First-principles data

Within PBE0, a neutral S vacancy (2-fold site) in GaAlS2Se [Cm] (30-atom cell) is found to have a calculated maximum gap around the Fermi energy of 3.417 eV and a calculated energy gap between occupied and unoccupied states of 3.417 eV. Within DD-r2SCANH, Al substituting for Ga (Al(Ga)) in GaPSe₃Te [P1] (substituted fraction x = 1/6) is found to have a calculated maximum gap around the Fermi energy of 1.899 eV and a calculated energy gap between occupied and unoccupied states of 1.899 eV. Within DFT-HSE06, Li10N3Br [P-6m2] is found to have a calculated maximum gap around the Fermi energy of 2.513 eV and a calculated energy gap between occupied and unoccupied states of 2.513 eV. Within mBEEF, La₂O₆PbSn [R3] is found to have a calculated maximum gap around the Fermi energy of 3.153 eV and a calculated energy gap between occupied and unoccupied states of 3.153 eV. Within DFT-PBEsol, Sr substituting for K (site 2 of 3) in RbK3Au2P2 [Pm] (1 in 12) is found to have a calculated maximum gap around the Fermi energy of 0.803 eV and a calculated energy gap between occupied and unoccupied states of 0.000 eV. As measured, undoped Bi4Si3O12 (I-43d) has an optical gap of 4.35 eV (single crystal, transmission cut-off wavelength). Within DFT-HSE06, Ti substituting for Bi (Ti(Bi)) in eulytine (bismuth orthosilicate) (substituted fraction x = 1/8) is found to have a calculated maximum gap around the Fermi energy of 3.228 eV, a calculated energy gap between occupied and unoccupied states of 3.228 eV, a total magnetization of the cell of 1 Bohr magnetons and a largest on-site spin moment of 0.729 Bohr magnetons. Within DFT-HSE06, AsFeHLiO₅ [P1̄] (remark: not the ground state) is found to have a calculated maximum gap around the Fermi energy of 3.326 eV, a calculated energy gap between occupied and unoccupied states of 3.326 eV and a largest on-site spin moment of 4.299 Bohr magnetons. Within PBE0-1/3+SOC, IrGeSe [P-1] is found to have a calculated maximum gap around the Fermi energy of 2.537 eV and a calculated energy gap between occupied and unoccupied states of 2.537 eV. Within optB86b-vdW, Bi₂Pb₂Po₂S₃ [P3̄m1] is found to have a calculated maximum gap around the Fermi energy of 0.224 eV and a calculated energy gap between occupied and unoccupied states of 0.224 eV. A neutral Ni-on-Mn antisite defect (Ni(Mn)) in Ca₃MnNiO₆ [R3̄c] (44-atom supercell) was studied in HSEsol (remark: not the ground state), where its calculated maximum gap around the Fermi energy equals 3.131 eV, its calculated energy gap between occupied and unoccupied states equals 3.131 eV, its total magnetization of the cell equals 17 Bohr magnetons and its largest on-site spin moment equals 2.716 Bohr magnetons. PZT 50/50 (Pb₂ZrTiO₆) [R3m] was studied in DFT-HSE06, where its calculated maximum gap around the Fermi energy equals 3.883 eV and its calculated energy gap between occupied and unoccupied states equals 3.883 eV. Experimentally, undoped AgGaSe2 (I-42d) has a band gap of 1.83 eV (direct). Fe substituting for Ga (Fe(Ga)) in chalcopyrite silver gallium diselenide (25% Fe-doped) was studied in MN12-SX, where its calculated maximum gap around the Fermi energy equals 1.372 eV, its calculated energy gap between occupied and unoccupied states equals 1.372 eV, its total magnetization of the cell equals 5 Bohr magnetons and its largest on-site spin moment equals 3.803 Bohr magnetons. Within DFT-HSE06, a neutral S-on-Se antisite defect (S(Se)) (site 2 of 2) in Pb₅S₂Se₂Te [Cm] (30-atom supercell) is found to have a calculated maximum gap around the Fermi energy of 0.989 eV and a calculated energy gap between occupied and unoccupied states of 0.989 eV. Within DFT-HSE06, a neutral O vacancy (V(O)) (site 4 of 4) in LaNaNiO₆W [P2₁/m] (40-atom supercell) (remark: doubtful) is found to have a calculated maximum gap around the Fermi energy of 0.817 eV. Experiment gives Cu2GaAlTe4 (alloy, I-42d) a band gap of 1.65 eV (film, optical absorption). In substituting for Ga in Cu2GaAlTe4 [I-4] (1 in 4) was studied in DD-RSH-CAM, where its calculated maximum gap around the Fermi energy equals 1.726 eV and its calculated energy gap between occupied and unoccupied states equals 1.726 eV. Si substituting for As (site 4 of 4) in Ga7NP2As4 [P1] (1 in 8) was studied in DFT-HSE06, where its calculated maximum gap around the Fermi energy equals 0.558 eV and its calculated energy gap between occupied and unoccupied states equals 0.000 eV.